| formula | space group | case | functional | remark | result | measured |
|---|---|---|---|---|---|---|
| CuAlPBr | - | sheet, -1% biaxial strain in its plane | DFT (PBE) | doubtful | density of electronic states g(E) within roughly 0.2 eV on either side of the Fermi level 0.508 states/eV per atom | - |
| Zn₅S₃SeTe | R3m | -1.2% (0001) biaxial strain | Stillinger-Weber (force field) | - | volume per atom 22.2 Å^3/atom | - |
| cesium copper scandium chloride (Cs₂CuScCl₆) | P3̄m1 | -1.5% (112̄0) biaxial strain, out-of-plane dimension fixed | SevenNet-l3i5 (machine-learned potential) | - | elastic strain energy 0.945 meV/atom; average in-plane stress (σxx + σyy)/2 (tensile > 0) -0.720 GPa | - |
| Nb2S3Se | P-6m2 | - | r2SCAN+rVV10 | - | theoretical band gap 0.00 eV | - |
| indium gallium gold arsenide (In₂Ga₃AuAs₆) | P3m1 | - | PET-OMAD-S (machine-learned potential) | without LO-TO splitting | highest-frequency Γ mode without LO–TO splitting 254 1/cm | - |
| Nb₅MoC₃B₃ | P3m1 | - | PET-MAD-S 1.6 (machine-learned potential) | without LO-TO splitting | highest-frequency Γ mode without LO–TO splitting 652 1/cm | - |
| titanium ruthenium platinum silicide (TiRuPt₂Si₈) | Cmmm | 12 GPa | DFT (PBEsol) | - | lattice constant a 6.816 angstrom; lattice constant b 13.70 angstrom; cell length c 3.702 angstrom; volumetric mass density 7.341 g/cm³; average nearest-neighbor distance 2.446 angstrom; mean distance between the platinum site and the 8 closest atoms 2.467 angstrom | - |
| Ta2TiVC4 | C2/m | -1.2% uniaxial strain along [010] | PET-OMAD-S (machine-learned potential) | - | volume per atom 10.1 Å^3/atom | - |
| YTeI | - | 2D sheet | hybrid DFT (HSE06) | - | theoretical direct band gap 3.219 eV | - |
| TaNb₃As₂P₂ | Cm | -1% (001) biaxial strain | PET-OMat-S (machine-learned potential) | - | volume per atom 16.8 Å^3/atom | - |
| calcite-type FeCO₃ | - | +1.6% (0001) biaxial strain | LAK | - | density of electronic states g(E) within roughly 0.2 eV on either side of the Fermi level 0.780 states/eV per atom; DOS spin polarization near EF -100 %; maximum spin magnetic moment on a single atom 3.694 μ_B | unstrained FeCO3 (calcite type, R-3c): ordered moment = 5 μB (for Fe, neutron diffraction) |
| beta-brass (CuZn) | Pm3̄m | - | DFT (PBEsol) | - | volumetric mass density 8.690 g/cm³; average nearest-neighbor distance 2.520 angstrom; lattice constant a 2.910 angstrom; mean distance between the copper site and the 8 closest atoms 2.520 angstrom | density = 8.32 g/cm³ (zhanghengite, calculated from X-ray cell), a = 2.946 Å (CsCl type) |
| Y3Sc4N7 | C2/m | -2.4% biaxial strain in the (001) plane | DFT (PBE) | - | average in-plane stress (σxx + σyy)/2 (tensile > 0) -10.49 GPa | - |
| zincblende GaN | F4̄3m | +1% (110) biaxial strain | DFT-LDA | - | volume per atom 11.7 Å^3/atom | unstrained GaN (P63mc): volume = 11.52 Å³/atom (diffraction) |
| B1 KBr | - | - | PBE+D3 | - | volume per atom 37.8 Å^3/atom | volume = 35.69 Å³/atom (diffraction) |
| copper indium gallium oxide (Cu₂InGaO₄) | P3̄m1 | - | DFT (PBE) | - | effective mass of electrons 0.45 m₀ | - |
| Li2O | Pn-3m | - | HSEsol | - | theoretical direct band gap 4.652 eV | - |
| indium aluminum antimonide (In₄AlSb₅) | Imm2 | at the lattice parameters of Ga₄AlSb₅ | DFT (PBE) | - | hole effective mass (harmonic mean over directions) 0.099 m₀ | - |
| lithium hydride (LiH) | Fm3̄m | -2% (111) biaxial strain | HSE06@PBE | - | theoretical direct band gap 3.942 eV | - |
| Ga₄SeS₃ | P3m1 | - | PBE+D3(BJ) | - | volume per atom 22.5 Å^3/atom | - |
| wurtzite CuCl | P6₃mc | - | MACE-MPA-0 (machine-learned potential) | - | volume per atom 20.1 Å^3/atom | volume = 21.25 Å³/atom (diffraction) |
| Fe₂CoPd intermetallic | Cmcm | - | DFT-LDA | - | density of electronic states g(E) within roughly 0.2 eV on either side of the Fermi level 0.738 states/eV per atom; DOS spin polarization near EF -52.35 %; maximum spin magnetic moment on a single atom 2.641 μ_B | - |
| cubic BaTiO₃ | Pm3̄m | -2.4% (001) biaxial strain | DFT-LDA | - | effective mass of electrons 0.52 m₀ | unstrained BaTiO3 (P4mm): electron mass = 6.5 m_e |
| Cd₈SSe₇ | Pm | - | DFT-LDA | - | theoretical band gap 0.51 eV | - |